First-principles data

hybrid DFT (HSE06) predicts that Tl2TeO3 [Cm] has a computed Eg of 2.68 eV.
hybrid DFT (HSE06) predicts that RbGeIO6 [P312] has a computed Eg of 4.61 eV.
r²SCAN+rVV10 gives GeBrCl4 [P-3] a computed Eg of 1.56 eV.
hybrid DFT (HSE06) predicts that RbInO2 [#166] has a computed Eg of 3.63 eV.
DFT (r2SCAN) gives RhCd [#221] a computed Eg of 0.00 eV.
r²SCAN+rVV10 gives ZrO(OH)2·6H2O [#6] (no spin) a computed Eg of 4.58 eV.
hybrid DFT (HSE06) predicts that BeGeN2 [#115] has a computed Eg of 4.36 eV. In experiments on BeGeN2 (Pmc21), the band gap is 4.9 eV (powder, diffuse reflectance).
hybrid DFT (HSE06) predicts that AlReO5 [Cc] has a computed Eg of 3.58 eV.
hybrid DFT (HSE06) predicts that Ge2Sb2Se3S2 [#8] has a computed Eg of 0.35 eV.
hybrid DFT (HSE06) gives Na2Ag2Br3Cl [#123] a computed Eg of 2.32 eV.
DD-r²SCANH with spin-orbit coupling gives AlWO4 [#12] a computed Eg of 2.82 eV.
hybrid DFT (HSE06) predicts that ThNbN3 [#161] has a computed Eg of 2.70 eV.